Calculated properties

According to HSE06+D3, GaTeI in Pnnm, No. 58 has a volume of 32.7 Å³/atom. At the r2SCAN level, Al2B5 in C2/m (spin-orbit: if heavy) shows a logarithmic mean energy of the phonons that couple of 57.0 meV, a London penetration depth without defects in r2SCAN, with any correction for spin-orbit coupling of 34 nm, a coherence length without defects in r2SCAN, with any correction for spin-orbit coupling of 978 nm, a spread of the superconducting gap over the Fermi surface in r2SCAN, with any correction for spin-orbit coupling of 62 % and a product of λ and the phonons' mean square energy in r2SCAN, with any correction for spin-orbit coupling of 2138 meV². At the HSE06 level, NH4F in P63mc shows a calculated least direct gap of 8.06 eV. At the r2SCAN level, RbSc5Te8 in C2/m, No. 12 (temperature: 300) shows a lattice thermal conductivity along c at 300 K by the Boltzmann equation in r2SCAN of 0.42 W/(m K). According to r2SCAN, the (112) facet of chalcopyrite-type CuPN2 (remark: may be polar) has a surface energy of 1.63 J/m2. When P2O5 (Fdd2) is measured, the volume is 12.45 Å³/atom (diffraction). According to r2SCAN, phosphorus(V) oxide (P2O5) in Fdd2, No. 43 has a volume of 12.7 Å³/atom. According to G0W0@r2SCAN, Ti4Rh3 in R-3, No. 148 has a lifetime of electrons at 2 eV by G0W0 of 2.4 fs, an inelastic mean free path of electrons at 2 eV by G0W0 of 0.6 nm, an inelastic mean free path of electrons at 5 eV by G0W0 of 0.6 nm, a lifetime of holes at 2 eV by G0W0 of 6.4 fs and an inelastic mean free path of holes at 2 eV by G0W0 of 2.1 nm. According to r2SCAN+rVV10, the (012) facet of Tl2PdAs4Se8 in P-1, No. 2 has a surface energy of 0.21 J/m2. According to r2SCAN's bands fitted to HSE06's (with spin-orbit coupling), Cu2HgSiTe4 in I-4, No. 82 has a band gap of the bands used, in HSE06 with spin-orbit coupling of 0.82 eV. At the HSE06 level, AgInGa2As2S2 in Pmc21, No. 26 shows an energy of formation of -0.50 eV/atom. At the r2SCAN+rVV10 level, PdTe4 in Pmna shows an energy of formation of -0.14 eV/atom. According to r2SCAN, the (102) facet of MnAl2CrN4 in I-4, No. 82 (remark: may be polar) has a surface energy of 1.99 J/m2. According to r2SCAN, from the optical spectrum, GeSb3Se6 in R3, No. 146 has a plasma energy of the free electrons of 1.70 eV. According to r2SCAN, the (112) facet of V2Ru4ZnSn in P4/mmm, No. 123 has a work function of 4.58 eV. At the linear response in PBEsol level, Ti3Nb2C3N2 in R-3m, No. 166 shows an electron-phonon coupling λ of 0.62. At the a fit to the RPA's screening (on r2SCAN's bands) level, CaGa2Ge2As2 in R-3m shows an inverse range of the screening of 1.20 Å⁻¹.